Simulation summary

According to r2SCAN+D3(BJ)-ATM, a neutral Se vacancy in Rb2Ag2ZrSe2Te2 (C2) (36-atom cell) has a theoretical maximum gap around the Fermi energy of 1.773 eV and a theoretical ε(lowest unoccupied) − ε(highest occupied) of 1.773 eV.
According to HSE, a neutral tantalum vacancy in Ag3TaSe2Te2 (Cmm2) (supercell of 32 atoms) (remark: doubtful: the moment doesn't fit the electron count, so bands are partly filled on this k-mesh) has a theoretical maximum gap around the Fermi energy of 1.152 eV, a theoretical ε(lowest unoccupied) − ε(highest occupied) of 0.000 eV, a net spin magnetic moment per cell of 1.76 Bohr magnetons and a maximum local spin moment of 0.441 Bohr magnetons.
At the r²SCAN level, an antimony dopant on a tellurium site (site 4 of 6) in Cd6HgSeTe6 (R3m) (1 out of 18) (remark: doubtful: the moment doesn't fit the electron count, so bands are partly filled on this k-mesh) shows a theoretical maximum gap around the Fermi energy of 0.246 eV and a theoretical ε(lowest unoccupied) − ε(highest occupied) of 0.000 eV.
At the GGA-PBEsol level, a cadmium dopant on a silicon site in beta-SiC (1 out of 27) (remark: doubtful: the moment doesn't fit the electron count, so bands are partly filled on this k-mesh) shows a theoretical maximum gap around the Fermi energy of 0.649 eV and a theoretical ε(lowest unoccupied) − ε(highest occupied) of 0.000 eV. In the lab, undoped SiC (3C, F-43m) shows a band gap of 2.2 eV (bulk).
According to HSE, a bromine dopant on an iodine site (next to 1 In, 3 K and 2 Na) in K2NaInI4 (P2/m) (6.25% Br substitution) has a theoretical maximum gap around the Fermi energy of 3.489 eV and a theoretical ε(lowest unoccupied) − ε(highest occupied) of 3.489 eV.
According to DFT-LDA, In2GaSe3 (C2/m) has a theoretical maximum gap around the Fermi energy of 0.848 eV and a theoretical ε(lowest unoccupied) − ε(highest occupied) of 0.848 eV.
According to HSE, In3GaAl2P6 (Cm) has a theoretical maximum gap around the Fermi energy of 2.124 eV and a theoretical ε(lowest unoccupied) − ε(highest occupied) of 2.124 eV.
According to RS-DDH, a neutral astatine vacancy in FrAt (Pm-3m) (supercell of 32 atoms) (remark: doubtful: the k-mesh, or the interpolation on it, may be too coarse) has a theoretical maximum gap around the Fermi energy of 3.010 eV.
According to GW (G0W0 from r2SCAN), an arsenic dopant on an oxygen site (2-fold site) in ZnMoO4 (P2/c) (1 out of 16) has a theoretical maximum gap around the Fermi energy of 1.803 eV and a theoretical ε(lowest unoccupied) − ε(highest occupied) of 1.803 eV. In the lab, ZnMoO4 (P2/c) shows an optical gap of 3.17 eV (at an unstated temperature, by optical absorption, on a powder of microcrystals).
At the HSE level, a neutral nitrogen vacancy in MnHgC4N4S4 (P1) (supercell of 28 atoms) shows a theoretical maximum gap around the Fermi energy of 1.745 eV, a theoretical ε(lowest unoccupied) − ε(highest occupied) of 1.745 eV, a net spin magnetic moment per cell of 7 Bohr magnetons and a maximum local spin moment of 4.475 Bohr magnetons.
According to TASK, a bismuth dopant on a silicon site (site 1 of 2) in SiO2 (Ibam) (1 out of 12) has a theoretical maximum gap around the Fermi energy of 4.812 eV and a theoretical ε(lowest unoccupied) − ε(highest occupied) of 1.105 eV. In the lab, undoped SiO2 (amorphous, fused silica) shows a band gap of 9.0 eV (298 K).
According to HSE, Mg2ZnS2Se (Cmc21) has a theoretical maximum gap around the Fermi energy of 3.780 eV and a theoretical ε(lowest unoccupied) − ε(highest occupied) of 3.780 eV.
According to GW (G0W0 from PBE), a selenium dopant on an oxygen site (site 4 of 4) in beta-Li3TaO4 (1 out of 16) has a theoretical maximum gap around the Fermi energy of 4.569 eV and a theoretical ε(lowest unoccupied) − ε(highest occupied) of 4.569 eV. Measurements on undoped Li3TaO4 (C2/c) find a smallest direct gap of 4.85 eV (diffuse reflectance).
According to HISS, a sheet of CuC3NH4I has a theoretical maximum gap around the Fermi energy of 2.263 eV and a theoretical ε(lowest unoccupied) − ε(highest occupied) of 2.263 eV.
According to HSE12s, a gold dopant on a niobium site in LiNbO2 (P63/mmc) (1 out of 8) (remark: doubtful) has a theoretical maximum gap around the Fermi energy of 0.582 eV.
At the HSE06+D3(BJ) level, an arsenic dopant on a phosphorus site in PH4I (P4/nmm) (1 out of 8) shows a theoretical maximum gap around the Fermi energy of 4.818 eV and a theoretical ε(lowest unoccupied) − ε(highest occupied) of 4.818 eV.
According to HSE, a neutral tellurium vacancy (site 6 of 8) in MgCd3Hg4Te8 (Pm) (supercell of 32 atoms) has a theoretical maximum gap around the Fermi energy of 1.183 eV and a theoretical ε(lowest unoccupied) − ε(highest occupied) of 1.183 eV.
At the HSE level, a neutral Ge-on-Te antisite (site 2 of 3) in Ge7S2Se2Te3 (Cm) (56-atom cell) shows a theoretical maximum gap around the Fermi energy of 0.249 eV and a theoretical ε(lowest unoccupied) − ε(highest occupied) of 0.000 eV.
At the r²SCAN level, a cobalt dopant on a magnesium site in post-perovskite MgGeO3 (1 out of 6) shows a theoretical maximum gap around the Fermi energy of 1.857 eV and a theoretical ε(lowest unoccupied) − ε(highest occupied) of 1.857 eV. In experiments on undoped MgGeO3 (Pbca), the optical gap is 5.68 eV (polycrystal, 295 K, diffuse reflectance).
According to HSE06+D3(BJ), a neutral sulfur vacancy (site 1 of 3) in HfPt2S3Se3 (P3m1) (supercell of 36 atoms) has a theoretical maximum gap around the Fermi energy of 0.319 eV and a theoretical ε(lowest unoccupied) − ε(highest occupied) of 0.319 eV.
At the HSE level, a tin dopant on an indium site in LiInP2O7 (P21) (1 out of 4) shows a theoretical maximum gap around the Fermi energy of 3.141 eV, a theoretical ε(lowest unoccupied) − ε(highest occupied) of 1.422 eV, a net spin magnetic moment per cell of 1 Bohr magnetons and a maximum local spin moment of 0.266 Bohr magnetons.
According to HSE, YSc4AlN6 (P3m1) has a theoretical maximum gap around the Fermi energy of 1.026 eV and a theoretical ε(lowest unoccupied) − ε(highest occupied) of 1.026 eV.
According to DD-RSH-CAM, GeBi4STe6 (P-3m1) has a theoretical maximum gap around the Fermi energy of 0.616 eV and a theoretical ε(lowest unoccupied) − ε(highest occupied) of 0.616 eV.
According to HSE, tetragonal PbO has a theoretical maximum gap around the Fermi energy of 1.910 eV and a theoretical ε(lowest unoccupied) − ε(highest occupied) of 1.910 eV. In experiments on it, the band gap is 1.92 eV (α-PbO litharge, tetragonal).
At the HSE level, a neutral Hg vacancy (next to 2 S and 2 Te) in Cd2Hg2STe3 (P1) (32-atom cell) shows a theoretical maximum gap around the Fermi energy of 0.810 eV and a theoretical ε(lowest unoccupied) − ε(highest occupied) of 0.000 eV.
According to GW (G0W0 from PBEsol), a mercury dopant on a zinc site in Cd2ZnS3 (P63mc) (1 out of 6) has a theoretical maximum gap around the Fermi energy of 1.919 eV and a theoretical ε(lowest unoccupied) − ε(highest occupied) of 1.919 eV.
According to r2SCAN+rVV10, an antimony dopant on a tellurium site in InBiTe (Pnma) (1 out of 8) (remark: doubtful) has a theoretical maximum gap around the Fermi energy of 0.557 eV.
At the HSE level, a chlorine dopant on a tin site in antiperovskite Ca3SnO (Pm-3m) (1 out of 7) shows a theoretical maximum gap around the Fermi energy of 0.741 eV and a theoretical ε(lowest unoccupied) − ε(highest occupied) of 0.000 eV.
According to r²SCAN, MoNCl3 (P-1) has a theoretical maximum gap around the Fermi energy of 1.877 eV and a theoretical ε(lowest unoccupied) − ε(highest occupied) of 1.877 eV.
According to r²SCAN, a potassium dopant on a rubidium site in vacancy-ordered double perovskite Rb2PtCl6 (1 out of 8) has a theoretical maximum gap around the Fermi energy of 2.128 eV and a theoretical ε(lowest unoccupied) − ε(highest occupied) of 2.128 eV.
At the PBEsol+SOC level, alpha-V2O5 (Pmmn) shows a theoretical maximum gap around the Fermi energy of 1.815 eV and a theoretical ε(lowest unoccupied) − ε(highest occupied) of 1.815 eV. As measured, it has a band gap of 2.3 eV.
At the vdW-DF2 level, a copper dopant on a magnesium site in MgCdS2 (P-4m2) (1 out of 8) shows a theoretical maximum gap around the Fermi energy of 1.657 eV and a theoretical ε(lowest unoccupied) − ε(highest occupied) of 0.034 eV.